{"formula": "AlGaMgO4", "sg": "R3m, No. 160", "case": "(11-20)-oriented surface, 6.3 Å thick", "xc": "HSEsol", "calculated band gap [eV]": 4.05}
{"formula": "CdZnO2", "sg": "Pmn21", "xc": "PBEsol+D3(BJ)", "remark": "doubtful: it relaxed to a cell whose proportions differ from the given one's by over 8%", "calculated band gap [eV]": 0.29}
{"formula": "δ-Ni2Al3", "sg": "P-3m1, No. 164", "case": "(10-10)-oriented surface, 7.0 Å thick", "xc": "DFT-PBE", "calculated band gap [eV]": 0.00}
{"formula": "α-tungsten disilicide", "case": "(001)-oriented surface, 7.8 Å thick", "xc": "revPBE", "calculated band gap [eV]": 0.00, "observed": "WSi2 (hexagonal, P6222): band gap 0.4 eV (film, from temperature dependence of resistivity, resistivity versus temperature)"}
{"formula": "rock salt magnesium selenide", "xc": "GW (G0W0 from PBEsol)", "calculated band gap [eV]": 2.83, "observed": "MgSe (zinc blende, F-43m): band gap 4.05 eV (300 K)"}
{"formula": "Hg2SSe", "sg": "P3m1", "case": "(11-20) surface, 8.5 Å film", "xc": "HSEsol", "calculated band gap [eV]": 1.60}
{"formula": "PtNiGeSi", "sg": "P21/m, No. 11", "case": "(010)-oriented surface, 5.3 Å thick", "xc": "DFT (LDA)", "calculated band gap [eV]": 0.00}
{"formula": "tantalum diphosphide", "sg": "C2/m, No. 12", "case": "(100)-oriented surface, 11.6 Å thick", "xc": "DFT (LDA)", "calculated band gap [eV]": 0.00}
{"formula": "dicopper antimonide", "case": "thin (100)-oriented layer, roughly 8 Å in thickness, outermost Cu sites occupied by Au", "xc": "DFT-PBE", "calculated band gap [eV]": 0.00}
{"formula": "B2CSe", "sg": "R3m, No. 160", "xc": "rev-vdW-DF2", "calculated band gap [eV]": 0.52}
{"formula": "TaRe", "sg": "Cmmm, No. 65", "case": "(100)-oriented surface, 11.0 Å thick", "xc": "DFT-PBE", "calculated band gap [eV]": 0.00}
{"formula": "PdNiGeSi", "sg": "P21/m, No. 11", "case": "(001)-oriented surface, 18.0 Å thick", "xc": "DFT-PBEsol", "calculated band gap [eV]": 0.00}
{"formula": "3R-MoSSe", "xc": "HSE06@PBE", "calculated band gap [eV]": 1.12, "observed": "MoSSe (P3m1): optical gap 1.78 eV (film, 1 layer, 0 K, photoluminescence of the neutral exciton)"}
{"formula": "NaSr3SbO6", "sg": "R-3c, No. 167", "xc": "mBJ", "calculated band gap [eV]": 4.85}
{"formula": "lithium tellurate", "sg": "Cmcm, No. 63", "xc": "HSE06@PBE", "calculated band gap [eV]": 3.84}
{"formula": "sodium thioarsenate", "sg": "P-421c, No. 114", "xc": "HSE06@PBE", "calculated band gap [eV]": 2.51}
{"formula": "TaNi2", "sg": "I4/mmm", "case": "(001) surface, 7.8 Å film", "xc": "DFT-PBEsol", "calculated band gap [eV]": 0.00}
{"formula": "In5Al3P3Sb5", "sg": "Pm, No. 6", "xc": "r2SCAN0", "calculated band gap [eV]": 1.31}
{"formula": "palladium", "sg": "Fd-3m, No. 227", "case": "(001)-oriented surface, 6.6 Å thick", "xc": "DFT-PBEsol", "calculated band gap [eV]": 0.00, "observed": "bulk Pd (Fm-3m): band gap 0 eV (a metal, no gap)"}
{"formula": "Ga2AlPAs2", "sg": "Pm, No. 6", "xc": "HSE06@PBE", "calculated band gap [eV]": 1.87}
{"formula": "Al3PAsSb", "sg": "Cm, No. 8", "case": "(010)-oriented surface, 8.2 Å thick", "xc": "HSE06@PBE", "calculated band gap [eV]": 1.72}
{"formula": "CsBrF", "sg": "I4/mmm, No. 139", "case": "(110)-oriented surface, 12.1 Å thick", "xc": "HSE06@PBE", "calculated band gap [eV]": 3.90}
{"formula": "Te2GeO6", "sg": "P21/c, No. 14", "case": "(010)-oriented surface, 10.3 Å thick", "xc": "HSE06@PBE", "calculated band gap [eV]": 3.97}
{"formula": "tantalum", "sg": "Im-3m, No. 229", "case": "(110)-oriented surface, 18.6 Å thick", "xc": "DFT (LDA)", "calculated band gap [eV]": 0.00, "observed": "bulk Ta (Im-3m): band gap 0 eV (a metal, no gap)"}